First-principles data

DFT (r2SCAN) run on CoPd4 (I4/mmm, tetragonal), ++− spin pattern finished: density of electronic states g(E) within roughly 0.4 eV on either side of the Fermi level = 1.210 states/eV per atom, spin polarization near the Fermi level = -18.40 %, highest spin moment of any atom = 2.266 μB, ΔE with respect to the parallel-spin start = 168.3 meV per Co atom
DFT (LDA) run on inverse Heusler Mn2CoAl, applied [110]–[001] shear of +1.8% (remark: doubtful) finished: highest spin moment of any atom = 2.183 μB
DFT (r2SCAN) run on EuCu (P63/mmc) finished: volume = 27.0 Å^3/atom
LAK run on Ni2AgCuSn4 (P-3m1, trigonal) finished: density of electronic states g(E) within roughly 0.2 eV on either side of the Fermi level = 0.378 states/eV per atom
hybrid DFT (HSE06) run on ζ-FeZn13, (001) in-plane biaxial strain of +1.2% finished: density of electronic states g(E) within roughly 0.4 eV on either side of the Fermi level = 0.211 states/eV per atom
AM05 run on Mg2HgZn2Te5 (I-4m2, tetragonal) finished: volume = 32.6 Å^3/atom
hybrid DFT (HSE06) run on Cu2HfTe3 (C2/m, monoclinic), ε_[100] = -3.6%, uniaxial finished: volume = 24.6 Å^3/atom [experimental value: unstrained Cu2HfTe3 (C2/m): volume = 24.42 Å³/atom (diffraction)]
DFT-PBEsol run on La6MoO12 (R-3, rhombohedral) finished: volume = 15.6 Å^3/atom
vdW-DF-C09 run on Ni4AgCu (Amm2, orthorhombic) finished: density of electronic states g(E) within roughly 0.2 eV on either side of the Fermi level = 1.582 states/eV per atom, spin polarization near the Fermi level = -73.69 %, highest spin moment of any atom = 0.505 μB
SevenNet-l3i5 (machine-learned potential) run on FeNiF6 (R-3, rhombohedral) finished: volume = 12.8 Å^3/atom
DFT-PBEsol run on Zr4Ni (I4/mmm) finished: volume = 19.6 Å^3/atom
DFT-PBEsol run on Sb2Al2NAs3 (P-4m2) finished: density of electronic states g(E) within roughly 0.2 eV on either side of the Fermi level = 0.409 states/eV per atom